Computed values

NiPdSi₂ (space group P2₁/m), (001) facet, 11.8 Å thick layer; PBEsol; electron work function 4.54 eV
SnTiCo₂O₆ (space group R3); LDA; maximum site-projected spin moment 2.518 Bohr magnetons
Hf₂LaKO₆ (space group I4̄2m), (100) facet, 5.7 Å thick layer; PBEsol; mean distance to the closest neighbouring atom 2.092 Å; film thickness (nucleus to nucleus) 4.711 Å; min. internuclear distance 1.925 Å
W₂GeSi₃ (space group Cmmm), (010) facet, 4.0 Å thick layer; PBE; calculated band gap 0.00 eV
NaCl-type YP; r2SCAN; bulk elastic modulus 89 GPa
NbH (space group I4/mmm), (001) facet, 11.8 Å thick layer; PBEsol; film thickness (nucleus to nucleus) 9.977 Å; min. internuclear distance 1.863 Å
ZrSi2N4 (space group Pm), O substituting for N (site 3 of 8), 12.5% O; PBEsol (remark: doubtful); total spin moment ms of the cell 0.241 Bohr magnetons; maximum site-projected spin moment 0.097 Bohr magnetons
β-Ge3N4 (space group P63/m), (0001) surface, 7.7 Å film; PBE+D3(BJ) (remark: doubtful: it includes the strain energy of another functional's geometry); surface energy per unit area 2.24 J/m^2
Hf2Ti2NbC4N (space group Imm2); LDA (remark: doubtful: it includes the strain energy of another functional's geometry); mixing energy relative to Hf₂Ti₂NbN₅ and Hf₂Ti₂NbC₅ in the Imm2 structure -33.38 meV atom⁻¹
pyrite-type MgTe₂ (space group Pa3̄); PBE; CBM effective mass 0.49 mₑ
Sn₂GeSi (space group R3m), antimony-for-germanium substitution, x_Sb = 25%; TPSS; average DOS within approximately ±0.4 eV of the Fermi level 0.240 states/eV per atom
Hg₇SeSTe₅ (space group Cm); r2SCAN; average volume per atom 33.2 Å³ per atom
B27 TiSi, (010) facet, 7.3 Å thick layer; PBEsol; mean distance to the closest neighbouring atom 2.435 Å; film thickness (nucleus to nucleus) 5.630 Å; min. internuclear distance 2.349 Å
Ga₂InP₃ (space group Imm2), (010) facet, 11.8 Å thick layer; HSE06@PBE; calculated band gap 1.52 eV
W₃Nb (space group Cmmm), neutral vacancy on the tungsten sublattice (8-fold site), W-rich environment, 36 atoms per supercell; r2SCAN; formation energy E_f 4.17 eV
GeP, nanosheet; PBE; a-axis lattice constant 3.662 Å; b lattice parameter 21.46 Å; geometric thickness (center to center of the outermost atoms) 4.977 Å
BiSb₃Se₂Te₄ (space group Cm), nanosheet, layer number N = 1; PBE+D3(BJ); ionization potential (IP) 5.01 eV
Al₃In₂As₅ (space group Cm), neutral vacancy on the indium sublattice, periodic cell with 30 atoms; PBEsol (remark: doubtful); total spin moment ms of the cell 0.435 Bohr magnetons; maximum site-projected spin moment 0.058 Bohr magnetons
Pt₃Se₂S₄, nanosheet; PET-MAD-S 1.6 (machine-learned potential) (remark: doubtful: the cell and its end members may not have kept one structure); ΔE_mix vs. isostructural 2D PtSe₂ and 2D PtS₂ 6.263 meV atom⁻¹
MgCdTe2 (space group P-4m2), In substituting for Cd, 25% In; TPSS; calculated widest gap in the density of states around EF 0.961 eV; calculated gap between the highest occupied and lowest unoccupied levels 0.000 eV
zinc-blende TaC; PBE; average DOS within approximately ±0.4 eV of the Fermi level 0.368 states/eV per atom
Sn₂CuPt (space group P6̄m2), neutral vacancy on the copper sublattice, relative to the pure elements, supercell of 32 atoms; SevenNet-0 (machine-learned potential); formation energy E_f 0.36 eV
fluorite-type Al2Cu (space group Fm-3m), (110) surface, 8.1 Å film; rev-vdW-DF2; electron work function 4.69 eV
Al₃Ag (space group R3̄m); r2SCAN (remark: doubtful); mean magnitude of the group velocity on the Fermi surface 10.15 10⁵ m/s
LiNbS3 (space group R3c); SevenNet-l3i5 (machine-learned potential) (remark: doubtful: the cell is unstable against strain in DFT); elastic stiffness constant C11 61.75 GPa; elastic stiffness constant C12 37.70 GPa; elastic stiffness constant C13 30.26 GPa; elastic stiffness constant C33 73.63 GPa; elastic stiffness constant C44 -16.34 GPa
Na3SbO4 (space group P-43n), Sn substituting for Sb, 1 in 4; PBEsol; ΔE_sub 2.20 eV
ZnCdTe₂ (space group P3m1); PBE; a-axis lattice constant 4.511 Å; cell parameter along the c axis 7.463 Å; density ρ 5.466 g/cm3; mean distance to the closest neighbouring atom 2.731 Å; min. internuclear distance 2.683 Å
NiCuAl3 (space group P-3m1), Au substituting for Cu, 1 in 6; rev-vdW-DF2 (remark: doubtful: it includes the strain energy of another functional's geometry); ΔE_sub -0.27 eV
YLa (space group P6̄m2), (112̄0) facet, 7.2 Å thick layer; PBEsol; average DOS within approximately ±0.2 eV of the Fermi level 1.645 states/eV per atom
NiPd (space group R3̄m), (101̄0) facet, 3.8 Å thick layer; LDA; net magnetic moment μ 0.58 μB per atom
SnSi₃ (space group R3m), magnesium-for-silicon substitution (site 2 of 6), 1 of 24 replaced; PBEsol; calculated gap between the highest occupied and lowest unoccupied levels 0.000 eV
SnS₂ (space group I4̄2d); HSE06@PBE; calculated direct band gap 2.904 eV [observed: SnS2 (P-3m1): smallest direct gap = 2.88 eV (optical measurement)]